Calculated properties

VNb4 (C2/m, no. 12) / HSEsol (remark: doubtful: it relaxed to a cell whose proportions differ from the given one's by over 8%) / electronic DOS in a window of about ±0.2 eV centered on the Fermi energy: 1.048 states/eV per atom
Ru2PtAl3 (Cmmm, no. 65), 3 GPa / r²SCAN / volume per atom: 13.3 Å³/atom
Cd5HgTe6 (P31m, no. 157) / GGA-PBEsol / bulk modulus K: 41 GPa
Zr3VIn2C2 (P3m1, no. 156) / PET-MAD-S 1.6 (machine-learned potential) / lowest zone-center optical phonon frequency (negative if imaginary): 53.70 cm^-1
B20 RuGe (P213), -3% uniaxial strain along [001] / DFT-LDA / volume per atom: 13.9 Å³/atom
Y2TiInN (P4/mmm) / rev-vdW-DF2 / volume per atom: 19.6 Å³/atom
TaNiSb (P6_3/mmc, no. 194) / PET-OMat-S (machine-learned potential) / VRH shear modulus G: 32.37 GPa / Young's modulus E in the Hill approximation: 90.94 GPa / Poisson's ratio (Voigt–Reuss–Hill average): 0.405 / aggregate compressional wave velocity V_P: 4.083 km s⁻¹ / isotropic aggregate V_S: 1.635 km s⁻¹ / Debye temperature from elastic constants: 216.5 K
MgGeO3 ilmenite, -3% axial strain in the [0001] direction / mBEEF (remark: doubtful: the differences between the cells may be largely numerical noise or rounding) / volume per atom: 9.5 Å³/atom [lab value: unstrained MgGeO3 (R-3): volume = 9.67 Å³/atom (diffraction)]
hexagonal La2O3 (P-3m1, no. 164), +1.8% [1-100]/[0001] shear strain / DFT-LDA / computed band-gap energy: 3.72 eV [lab value: unstrained La2O3 (P-3m1): band gap = 6.0 eV]
Li2V2Se5S (P1) / HSE / formation energy per atom: -0.74 eV/atom
BaMnFeP2 (I-4m2, no. 119) / PBEsol+SOC (remark: doubtful: the result may owe much to the strain of another method's geometry) / electronic DOS in a window of about ±0.4 eV centered on the Fermi energy: 0.741 states/eV per atom / largest local magnetic moment (spin contribution): 2.901 μ_B
Al2STeSe (Cc, no. 9) / GGA-PBEsol / average high-frequency dielectric constant: 6.443 / long-wavelength refractive index n_∞ averaged over polarisation directions: 2.538
BeZn4S2Se3 (R3m, no. 160) / r²SCAN / effective mass of electrons: 0.17 m0
Mg2CdZnO4 (R3m, no. 160) / GGA-PBEsol / elastic stiffness coefficient c13: 97.92 GPa / elastic stiffness coefficient c33: 301.0 GPa / elastic stiffness coefficient c44: 68.33 GPa / Poisson's ratio (Voigt–Reuss–Hill average): 0.291 / aggregate compressional wave velocity V_P: 6.702 km s⁻¹ / isotropic aggregate V_S: 3.640 km s⁻¹
RuPdO2 (R-3m) / PET-OMAD-S (machine-learned potential) (remark: doubtful: the cell is unstable against strain in DFT) / elastic stiffness coefficient c11: 210.4 GPa / elastic stiffness coefficient c12: 214.2 GPa / elastic stiffness coefficient c13: 153.9 GPa / elastic stiffness coefficient c33: 560.6 GPa / elastic stiffness coefficient c44: 61.19 GPa
IrAgZn4Si2 (P-6m2, no. 187) / PET-OMAD-S (machine-learned potential) / VRH shear modulus G: 27.52 GPa / Young's modulus E in the Hill approximation: 76.85 GPa / elastic stiffness coefficient c11: 199.4 GPa / elastic stiffness coefficient c12: 163.1 GPa / elastic stiffness coefficient c13: 52.54 GPa / elastic stiffness coefficient c33: 197.6 GPa